formula & space group & case & functional & remark & result & lab value \\
\hline
TiIr2Co3Al2 & P-4m2 & neutral Al-on-Co antisite (8-fold site), 32-atom cell & r2SCAN meta-GGA & - & mean outward shift of the defect site's first shell of neighbours 0.023 Å; largest shift of a host atom 0.035 Å & - \\
CoTiSi & P$\bar{6}$2m, #189 & - & HSE06 hybrid DFT & doubtful: the average over energy may be far from the value at the Fermi level itself, and can even change the other way & density of states within about 0.4 eV of the Fermi level 0.334 states/eV per atom & - \\
Zn$_2$Hg$_3$Se$_2$Te$_3$ & Cm, #8 & (0 1 0) facet, slab thickness = 6.5 Å & DFT (PBEsol) & - & electron affinity 4.07 eV & - \\
Sc2ZrNiAu2Al3 & Amm2 & - & r2SCAN meta-GGA & - & lattice constant a 3.565 Å; lattice constant b 12.44 Å; lattice constant c 7.108 Å; density 7.529 g/cm³; mean distance to the nearest neighbour 2.649 Å; shortest distance between two atoms 2.469 Å & - \\
ilmenite-type MnNaCl$_3$ & - & (10$\bar{1}$1) facet, slab thickness = 21.6 Å & HSE12s & - & electron affinity 2.12 eV & - \\
Te$_2$As$_2$S & R$\bar{3}$m, #166 & two-dimensional (2D) nanosheet, N = 3 layers & MS-PBEl & - & mean electron mass 0.08 electron masses & - \\
ordered Mg$_{0.25}$Cd$_{0.75}$S & P$\bar{4}$m2, #115 & Se$_\text{S}$ (next to 2 Cd and 2 Mg), site fraction 1/16 & HSE06 hybrid DFT & - & calculated widest gap near the Fermi level 2.506 eV; calculated gap between filled and empty levels 2.506 eV & - \\
ordered Zr$_{0.5}$Ti$_{0.5}$S$_2$ & P2/m, #10 & two-dimensional (2D) nanosheet, N = 2 layers & rev-vdW-DF2 & - & hole mass (harmonic mean over directions) 0.206 m_e & - \\
GaCoFeTi & F$\bar{4}$3m, #216 & neutral Fe$_\text{Co}$, 32-site supercell, all Δμ = 0 relative to the elemental phases & r2SCAN meta-GGA & - & defect formation energy 0.67 eV & - \\
Sn$_2$Ni$_3$Sb$_2$ & Cm, #8 & - & GAM & - & density of states within about 0.2 eV of the Fermi level 0.414 states/eV per atom & - \\
Rh$_3$Cr & Pm$\bar{3}$m, #221 & - & r2SCAN meta-GGA & - & density of states within about 0.4 eV of the Fermi level 0.962 states/eV per atom; spin polarisation near the Fermi level 22.84 %; largest spin moment on one atom 2.676 μB & - \\
Mo$_3$Ta$_5$ & P4/mmm, #123 & - & HSE06 hybrid DFT & doubtful: it includes the strain energy of another functional's geometry & energy of formation -0.18 eV per atom & - \\
ZnLi$_2$Si & P6$_3$/mmc, #194 & - & rVV10 & - & volume 15.9 Å³ per atom & ZnLi2Si (P-3m1): volume 16.06 Å³/atom (diffraction) \\
MnCs$_2$Cl$_4$ & C2/m, #12 & - & PBEsol+DMFT & - & largest lasting moment of a d shell in the paramagnet 4.864 μB; largest instantaneous moment of a d shell 4.878 μB & - \\
Au$_2$Mg$_4$Ca & P4$_2$/mnm, #136 & (0 0 1) facet, slab thickness = 4.4 Å & vdW-DF-cx & - & density of states within about 0.2 eV of the Fermi level 0.392 states/eV per atom & - \\
ZrS2 & Fd-3m & (001) surface, 7.7 Å film & HSE06 hybrid DFT & - & calculated band gap 1.44 eV & bulk ZrS2 (phase not stated): band gap 1.7 eV (bulk) \\